{"formula": "Al2 Ru1", "sg": "P4/mmm", "case": "substitutional gallium impurity at the aluminum site, sublattice concentration 1/16", "xc": "GGA-PBEsol", "energy of substitution [eV]": 0.21}
{"formula": "ordered Cd0.5Zn0.5Te", "case": "(11-20) thin film, approximately 9 Å thick, {110} in cubic notation", "xc": "GGA-PBEsol", "lattice constant a [Å]": 7.677, "cell parameter along the b axis [Å]": 7.727, "⟨dNN⟩ [Å]": 2.647, "distance between the outermost atomic planes [Å]": 7.472}
{"formula": "cubic BaSnO3", "sg": "Pm-3m", "case": "V substituting for Sn, 25% V", "xc": "PBE+U", "total spin magnetic moment of the cell [Bohr magnetons]": 1, "largest on-site spin moment [Bohr magnetons]": 0.995}
{"formula": "C2 Si1 W1", "sg": "R3m", "case": "substitutional nitrogen impurity at the carbon site (4-fold site), sublattice concentration 1/14", "xc": "PET-MAD-S 1.6 (machine-learned potential)", "energy of substitution [eV]": -1.73}
{"formula": "ordered Ga0.6Al0.4P0.8As0.2", "sg": "Cm", "case": "neutral hydrogen interstitial defect, 30-atom supercell, referenced to the pure elements", "xc": "PET-OMat-S (machine-learned potential)", "ΔEf [eV]": 1.27}
{"formula": "Al6 O1 Zr10", "sg": "P-31m", "case": "neutral aluminum vacancy, simulation box of 34 atoms", "xc": "GGA-PBE", "mean outward displacement of first-shell atoms from the defect site [Å]": -0.051, "maximum host-atom displacement [Å]": 0.274}
{"formula": "Ga1 Lu3 O6", "sg": "R-3", "xc": "r²SCAN", "C33 [GPa]": 226.8, "C44 [GPa]": 68.81, "highest phonon frequency at q = 0 for the cell used in the calculation [1/cm]": 649.4, "ν (Hill average)": 0.316, "longitudinal acoustic velocity (polycrystalline average) [km s⁻¹]": 5.482, "shear sound speed (polycrystalline) [km s⁻¹]": 2.845}
{"formula": "ordered W0.5Mo0.5SSe", "sg": "Pm", "case": "substitutional vanadium impurity at the molybdenum site (site 2 of 2), sublattice concentration 1/4", "xc": "PBE+D3(BJ)", "remark": "doubtful", "total spin magnetic moment of the cell [Bohr magnetons]": 0.184, "largest on-site spin moment [Bohr magnetons]": 0.066}
{"formula": "As1 Ga2 N1", "sg": "P-4m2", "xc": "HSE", "theoretical band gap Eg [eV]": 0.00}
{"formula": "Cd1 Hg1 I1 P1", "sg": "Pmm2", "xc": "SevenNet-0 (machine-learned potential)", "enthalpy of formation [eV per atom]": -0.23}
{"formula": "Fe4 Ni3", "sg": "C2/m", "xc": "GGA-PBE", "total magnetic moment per atom [μB per atom]": 1.73}
{"formula": "HfO2", "sg": "P42/nmc", "case": "(100) surface, 8.9 Å film", "xc": "GGA-PBEsol", "valence band maximum below the vacuum level [eV]": 5.11}
{"formula": "Ta2V3Si", "sg": "P63/mmc", "case": "(10-10) surface, 8.6 Å film", "xc": "GGA-PBE", "WF [eV]": 4.31}
{"formula": "t-Te", "case": "(10-11) surface, t_film = 9.6 Å", "xc": "GGA-PBEsol", "⟨dNN⟩ [Å]": 2.888, "z_max − z_min of the slab's atomic positions [Å]": 6.059, "smallest interatomic separation [Å]": 2.861}
{"formula": "Pd2 Rh1", "case": "(0001) thin film, t_film ≈ 14 Å, surface ∥ parent {111}_cubic, outermost Pd → Cu", "xc": "GGA-PBEsol", "remark": "doubtful: the smearing may have much effect on the result", "total magnetic moment per atom [μB per atom]": 0.00}
{"formula": "delafossite AgAlO2", "sg": "R-3m", "case": "(11-20) surface, 7.2 Å film", "xc": "SevenNet-l3i5 (machine-learned potential)", "surface energy per unit area [J/m^2]": 1.08}
{"formula": "CdI2-type MgBr2", "sg": "P-3m1", "case": "nanosheet, 1-layer slab", "xc": "HSE", "theoretical band gap Eg [eV]": 6.06, "experiment": "bulk MgBr2 (P-3m1): band gap = 8.2 eV"}
{"formula": "HfTiO4", "sg": "I41/a", "xc": "GGA-PBEsol", "theoretical density [g/cm³]": 7.705, "⟨dNN⟩ [Å]": 1.893, "lattice constant a [Å]": 4.924, "average distance between Ti and its 4 nearest neighbours [Å]": 1.847, "experiment": "HfTiO4 (Pbcn): density = 7.21 g/cm³"}
{"formula": "Si4 Ta1 Ti1", "sg": "C2", "case": "substitutional scandium impurity at the titanium site, sublattice concentration 1/5", "xc": "PET-MAD-S 1.6 (machine-learned potential)", "energy of substitution [eV]": 0.25}
{"formula": "CuCrS2", "sg": "R3m", "xc": "GGA-PBE", "largest on-site spin moment [Bohr magnetons]": 2.710, "experiment": "ordered moment = 2.37 μB (for Cr, by neutron diffraction)"}
{"formula": "O8 Ta1 Ti3", "sg": "Pmmm", "xc": "MACE-MPA-0 (machine-learned potential)", "bulk elastic modulus [GPa]": 193}
{"formula": "monoclinic LiBO2", "case": "(010) surface, t_film = 8.7 Å", "xc": "r²SCAN", "⟨dNN⟩ [Å]": 1.484, "z_max − z_min of the slab's atomic positions [Å]": 6.774, "smallest interatomic separation [Å]": 1.313}
{"formula": "ordered AlP0.5Sb0.5", "sg": "Pmn21", "xc": "GGA-PBE", "highest phonon frequency at q = 0 for the cell used in the calculation [1/cm]": 405.2}
{"formula": "ordered HfSn0.5Si0.5O4", "sg": "P-1", "xc": "GGA-PBEsol", "theoretical density [g/cm³]": 7.821, "⟨dNN⟩ [Å]": 1.911, "lattice constant a [Å]": 4.706, "cell parameter along the b axis [Å]": 5.523, "lattice parameter c [Å]": 5.556, "average distance between Si and its 6 nearest neighbours [Å]": 1.838}
{"formula": "CdO", "sg": "F-43m", "xc": "SevenNet-l3i5 (machine-learned potential)", "mean atomic volume [Å³ per atom]": 17.1, "experiment": "CdO (Fm-3m): volume = 12.95 Å³/atom (diffraction)"}
{"formula": "ordered ZnSe0.5Te0.5", "sg": "P3m1", "case": "(11-20) surface, t_film = 6.1 Å", "xc": "HSE06@PBE", "theoretical band gap Eg [eV]": 2.93, "experiment": "bulk ZnSe0.5Te0.5 (alloy, F-43m): band gap = 2.3 eV"}
{"formula": "Ca2 N1", "sg": "R-3m", "case": "(11-20) surface, t_film = 8.9 Å", "xc": "PET-OMAD-S (machine-learned potential)", "surface energy per unit area [J/m^2]": 0.69}
{"formula": "ordered Ge0.25Si0.75", "sg": "R3m", "case": "neutral germanium interstitial, +1% equibiaxial strain in (0001) ∥ cubic {111}, supercell size: 52 atoms", "xc": "GGA-PBEsol", "maximum host-atom displacement [Å]": 0.165}
{"formula": "AuAlAsBr", "sg": "Cc", "case": "(010) surface, 13.7 Å film", "xc": "GGA-PBEsol", "surface energy per unit area [J/m^2]": 0.31}
{"formula": "ordered Zn0.5Hg0.5Te", "sg": "Cm", "xc": "r²SCAN", "average distance between Zn and its 4 nearest neighbours [Å]": 2.655}
{"formula": "O1 Te2 Y2", "sg": "P-6m2", "case": "(11-20) surface, t_film = 8.0 Å", "xc": "GGA-PBE", "electron affinity [eV]": 3.38}
{"formula": "Co", "case": "(0001) thin film, around 10 angstroms thick, outermost cobalt swapped out for aluminum", "xc": "GGA-PBE", "WF [eV]": 4.00}